{"formula": "TaNb2Mo2Rh", "sg": "I4mm", "case": "at 12 GPa", "xc": "r²SCAN", "volume [Å³/atom]": 15.7}
{"formula": "Ca2ZnO3", "sg": "Cc", "xc": "PBEsol", "volume [Å³/atom]": 15.1}
{"formula": "Li2LaInO4", "sg": "I-42m", "xc": "HSE06", "volume [Å³/atom]": 12.5}
{"formula": "Mg3ZnGa2Al3", "sg": "P-62m", "xc": "HSE06", "volume [Å³/atom]": 18.3}
{"formula": "Ta2ZnGa3", "sg": "R-3m", "xc": "rev-vdW-DF2", "volume [Å³/atom]": 15.1}
{"formula": "TiIrCoGe", "sg": "I-4m2", "case": "+1% uniaxial deformation along [001]", "xc": "PBEsol", "volume [Å³/atom]": 13.2}
{"formula": "ZrGaZn2", "sg": "I4/mmm", "xc": "LDA", "volume [Å³/atom]": 15.9}
{"formula": "In4Al2PSb5", "sg": "P3m1", "xc": "PBEsol+D3(BJ)", "volume [Å³/atom]": 30.2}
{"formula": "KNaCdSn", "sg": "F-43m", "xc": "PET-MAD-S 1.6 (machine-learned potential)", "volume [Å³/atom]": 27.0}
{"formula": "Cu5In", "sg": "C2/m", "xc": "r²SCAN", "volume [Å³/atom]": 13.1}
{"formula": "Pb2Sn2HgS5", "sg": "Cm", "case": "(010) biaxial strain, ε = +0.75%", "xc": "HSE06", "volume [Å³/atom]": 26.3}
{"formula": "anatase-type TaNO", "case": "(001) biaxial strain, ε = +0.75%", "xc": "BEEF-vdW", "volume [Å³/atom]": 13.5, "measured": "unstrained TaNO (P21/c): volume 10.66 Å³/atom (diffraction)"}
{"formula": "HgZn5S3Se3", "sg": "P3m1", "xc": "r²SCAN+D3(BJ)", "volume [Å³/atom]": 21.8}
{"formula": "IrPt2Sn", "sg": "P4/mmm", "xc": "PET-OMat-S (machine-learned potential)", "volume [Å³/atom]": 16.3}
{"formula": "Ti3O4", "sg": "I4/mmm", "xc": "MACE-MPA-0 (machine-learned potential)", "volume [Å³/atom]": 10.2}
{"formula": "Li5AgCu4", "sg": "Cmmm", "case": "-1.5% uniaxial strain along [100]", "xc": "r²SCAN", "volume [Å³/atom]": 13.6}